Calculated properties

α-ZrNI in Pmmn
functional: r2SCAN+D4
computed least direct gap: 1.67 eV

RbEuP2O7 in R3m, U: 5, valence: 3
functional: r2SCAN+U, with Eu³⁺ and U = 5 eV
position of the highest filled 4f level by r2SCAN+U: -3.7 eV
position of the lowest empty 4f level by r2SCAN+U: 2.2 eV

Mn3Os in I4/mmm
functional: GGA-PBE
largest atomic moment: 2.07 μB
magnetisation: 0.00 T
size of the spin polarisation at Fermi level: 0.0 %

EuRhH3 in Pm-3m
functional: r²SCAN
volume: 10 Å³/atom

CoSbTe in Pmn21
functional: r²SCAN
density: 8.16 g/cm³
energy above competing phases: -21 meV/atom
cohesive energy: 3.36 eV/atom
states at Fermi level: 0.23 per eV per atom
lab value: CoSbTe (marcasite type, Pnnm): density = 8.11 g/cm³ (298 K, X-ray density)

BaAg in Pnma
functional: r²SCAN
energy of formation: -0.3 eV/atom

CaBe2GeSi in I4mm, NM calculation
functional: r²SCAN
energy of formation: -0.3 eV/atom

Tl3MnFeSe4 in C2
functional: r²SCAN
computed least direct gap: 1.26 eV

hexagonal CsVCl3 in P6_3/mmc
functional: GGA-PBE
density: 3.35 g/cm³
energy above competing phases: -50 meV/atom
cohesive energy: 3.70 eV/atom

PdCuAu2 in P4/nmm
functional: r²SCAN
density: 14.99 g/cm³
energy above competing phases: 66 meV/atom
cohesive energy: 3.74 eV/atom
states at Fermi level: 0.30 per eV per atom

Na4NiPd3F12 in R3
functional: r2SCAN+U
net moment: 0.0 μB/atom

CaIn2AsP in P-3m1
functional: r2SCAN+rVV10
energy of formation: -0.8 eV/atom

Hf2IrGe in Amm2
functional: GGA-PBE
volume: 19 Å³/atom

Rb2NiFeO4 in C2
functional: r2SCAN+U
largest atomic moment: 3.63 μB
magnetisation: 0.00 T
lead of parallel spins over the best other order: -310 meV per magnetic atom

FeSeS in P2_1/c, NM calculation
functional: r²SCAN
energy of formation: -0.3 eV/atom

CsMnF4 in P4/mbm
functional: r2SCAN+rVV10
energy of formation: -3.1 eV/atom

NbTeBr3 in P2/c
functional: r2SCAN+D4
volume: 31 Å³/atom

NiCr2S4 in C2/m
functional: r2SCAN+rVV10
volume: 16 Å³/atom

K4BaU3O12 in Im-3m
functional: r2SCAN+rVV10
volume: 17 Å³/atom
lab value: volume = 16.59 Å³/atom (diffraction)

1T'''-MoS2 in P31m
functional: r2SCAN+D4
lowest optical vibration at Γ: -3 cm⁻¹
highest vibration at Γ, with the longitudinal shift: 476 cm⁻¹

NaLiMnS2 in P3m1
functional: GGA-PBE
energy of formation: -1.0 eV/atom

Th2Zn17-type Y2Co17
functional: r²SCAN
density: 8.21 g/cm³
energy above competing phases: -14 meV/atom
cohesive energy: 4.73 eV/atom
states at Fermi level: 0.89 per eV per atom
lab value: Y2Co17 (Th2Ni17 type, P63/mmc): density = 8.003 g/cm³ (X-ray density)

RuO(SO4) in C2/c
functional: r²SCAN
density: 4.21 g/cm³
energy above competing phases: -41 meV/atom
cohesive energy: 4.57 eV/atom

CeIr5 in F-43m
functional: GGA-PBE
density: 17.78 g/cm³
energy above competing phases: 339 meV/atom
cohesive energy: 6.91 eV/atom
states at Fermi level: 1.64 per eV per atom

AgMgVO4 in R-3
functional: r²SCAN
computed band gap: 3.0 eV

Ca3IrSi in Pmc2_1
functional: GGA-PBE
net moment: 0.0 μB/atom

Li4TeO5 in P-1
functional: r²SCAN
energy given off on taking up O2: 0.00 eV per molecule
energy given off on taking up CO2: 0.94 eV per molecule
mass that the first step takes up as O2: 0.0 %
mass that the first step takes up as CO2: 18.7 %

Gd2Au in Pnma
functional: r²SCAN
bulk modulus: 60 GPa

NaOCN in R3m
functional: GGA-PBE
density: 1.81 g/cm³
energy above competing phases: 9 meV/atom
cohesive energy: 5.29 eV/atom
lab value: density = 1.937 g/cm³ (F5_1 type)

PdReF6 in R-3
functional: r²SCAN
computed least direct gap: 1.03 eV

Na3Tl2Pb2F9 in C2/m
functional: HSE
computed band gap: 4.2 eV

Th2Zr4H13 in Imm2
functional: r²SCAN
energy of formation: -0.6 eV/atom